Computed values

Formula; Symmetry; Case; expt.; Functional; Remark; Result
BaCa2Zn2; Cmmm; -; -; DFT (PBEsol); -; "DOS within ~0.2 eV of E_F 0.976 states/eV per atom; modulus of rigidity (Hill average) 12.90 GPa; Hill Young's modulus E_H 32.61 GPa; ν_VRH 0.264; longitudinal wave speed c_L in a polycrystal 3.325 km s⁻¹; S-wave velocity of the polycrystalline material 1.883 km s⁻¹"
BaCaPtGa; R3m; -; -; r2SCAN+SOC; -; DOS within ~0.2 eV of E_F 0.893 states/eV per atom
AgIn2; Fm-3m; -; -; HSE12s; -; "DOS within ~0.2 eV of E_F 0.316 states/eV per atom; average Fermi velocity 14.83 10⁵ m/s"
VRuNiAu; Pmmm; on the lattice of VRuPtAu; -; DFT-LDA; -; "DOS within ~0.2 eV of E_F 0.940 states/eV per atom; average Fermi velocity 2.208 10⁵ m/s; near-E_F spin polarization 44.93 %; highest spin magnetic moment among all atomic sites 0.499 Bohr magnetons"
SrCaIr4Ge4; Cmmm; -; -; r2SCAN meta-GGA; -; DOS within ~0.2 eV of E_F 0.250 states/eV per atom
PbIn2S2Te2; R3m; -; -; HISS; -; DOS within ~0.2 eV of E_F 0.258 states/eV per atom
MgHfGa2; P4/mmm; -; -; LAK; -; "DOS within ~0.2 eV of E_F 0.309 states/eV per atom; average Fermi velocity 7.826 10⁵ m/s"
YNiB2; Amm2; -; -; rev-vdW-DF2; -; "DOS within ~0.2 eV of E_F 0.661 states/eV per atom; average Fermi velocity 2.616 10⁵ m/s"
black phosphorus; Cmce; [100]–[001] shear strain: +4.5%; -; LDA (VWN); -; DOS within ~0.2 eV of E_F 0.052 states/eV per atom
platinum; I4/mmm; -; -; r2SCAN meta-GGA; -; "DOS within ~0.2 eV of E_F 1.091 states/eV per atom; average Fermi velocity 6.760 10⁵ m/s"
vanadium monoselenide; P63/mmc; (0001) biaxial strain, ε = -0.8%; -; DFT (PBEsol); not the ground state; "DOS within ~0.2 eV of E_F 1.036 states/eV per atom; average Fermi velocity 2.254 10⁵ m/s; near-E_F spin polarization 42.52 %; highest spin magnetic moment among all atomic sites 1.774 Bohr magnetons; E(ε) − E(0) 0.600 meV/atom; mean biaxial stress (tension positive) -0.555 GPa"
VNb2TaC4; Pmm2; fixed TiNb2TaC4 cell; -; r2SCAN meta-GGA; -; DOS within ~0.2 eV of E_F 0.425 states/eV per atom
GaAl3N3As; P3m1; (0001) biaxial strain, ε = -2.4%; -; DFT-LDA; -; "DOS within ~0.2 eV of E_F 0.229 states/eV per atom; mean biaxial stress (tension positive) -5.070 GPa"
Ti5Ni3; P4/mmm; -; -; vdW-DF3-opt2; -; DOS within ~0.2 eV of E_F 1.094 states/eV per atom
VNb2; I4/mmm; -; -; HISS; -; "DOS within ~0.2 eV of E_F 1.220 states/eV per atom; average Fermi velocity 4.539 10⁵ m/s"
Ag2SnH6; P-3m1; -; -; OFR2; -; DOS within ~0.2 eV of E_F 0.108 states/eV per atom
HfNb2Se6; P-31m; -; -; vdW-DF-cx; -; DOS within ~0.2 eV of E_F 0.519 states/eV per atom
Mn2InGe; P4/mmm; -; -; rev-vdW-DF2; -; "DOS within ~0.2 eV of E_F 0.675 states/eV per atom; average Fermi velocity 2.788 10⁵ m/s; near-E_F spin polarization -22.26 %; highest spin magnetic moment among all atomic sites 1.985 Bohr magnetons"
InAuSb2; Pmm2; -; -; PBEsol+SOC; doubtful: the cells may differ in a second way, such as a distortion that only some of them made, so their differences needn't come from the stated change; "DOS within ~0.2 eV of E_F 0.420 states/eV per atom; average Fermi velocity 9.242 10⁵ m/s"
Sr2GeAl7; P-4m2; -; -; DFT (PBEsol); -; DOS within ~0.2 eV of E_F 0.286 states/eV per atom
HfNbRuZn; I4/mmm; [001]–[110] shear strain: +3.38%; -; HSE06 hybrid DFT; -; "DOS within ~0.2 eV of E_F 0.460 states/eV per atom; E(ε) − E(0) 3.894 meV/atom; shearing stress 2.258 GPa"
CaMgLa2; Fm-3m; -; -; DFT (PBEsol); -; "DOS within ~0.2 eV of E_F 0.936 states/eV per atom; average Fermi velocity 3.641 10⁵ m/s; modulus of rigidity (Hill average) 16.59 GPa; Hill Young's modulus E_H 41.97 GPa; stiffness matrix element C11 37.09 GPa; stiffness matrix element C12 26.14 GPa"
TiAu2; I4/mmm; -; -; r2SCAN+SOC; -; "DOS within ~0.2 eV of E_F 0.474 states/eV per atom; highest spin magnetic moment among all atomic sites 0.410 Bohr magnetons; magnitude of the largest atomic orbital magnetic moment 0.053 Bohr magnetons"
B19 TiAu; -; (100) biaxial strain, ε = -2%; unstrained TiAu (orthorhombic Pmma): ordered moment 0.15 μB (for Ti, neutron diffraction); r2SCAN meta-GGA; -; "DOS within ~0.2 eV of E_F 0.724 states/eV per atom; average Fermi velocity 3.702 10⁵ m/s; near-E_F spin polarization 20.19 %; highest spin magnetic moment among all atomic sites 0.957 Bohr magnetons; E(ε) − E(0) 12.61 meV/atom; mean biaxial stress (tension positive) -6.331 GPa"
ScPd5S; P4/mmm; -; -; r2SCAN meta-GGA; doubtful: the average over energy may be far from the value at the Fermi level itself, and can even change the other way; DOS within ~0.2 eV of E_F 0.461 states/eV per atom
NiCu2In4; R-3m; +3% biaxial strain in the (0001) plane; -; optB86b-vdW; -; DOS within ~0.2 eV of E_F 0.440 states/eV per atom
RbF2; I4/mmm; under uniaxial strain of +1% in the [100] direction; -; MS-PBEl; -; "DOS within ~0.2 eV of E_F 1.680 states/eV per atom; average Fermi velocity 0.649 10⁵ m/s"
WMo7; I4/mmm; -; -; optB88-vdW; -; DOS within ~0.2 eV of E_F 0.626 states/eV per atom
ScRh2CuB; P4/mmm; -; -; MS2; -; DOS within ~0.2 eV of E_F 0.317 states/eV per atom
SrCo2Al3; P6/mmm; -; -; r2SCAN+rVV10; doubtful; DOS within ~0.2 eV of E_F 0.651 states/eV per atom
L12 TaCo3; Pm-3m; -; -; r2SCAN meta-GGA; -; "DOS within ~0.2 eV of E_F 0.690 states/eV per atom; average Fermi velocity 3.000 10⁵ m/s"
Ti3FeRh2; P4/mmm; -; -; HSE06 hybrid DFT; doubtful; DOS within ~0.2 eV of E_F 0.425 states/eV per atom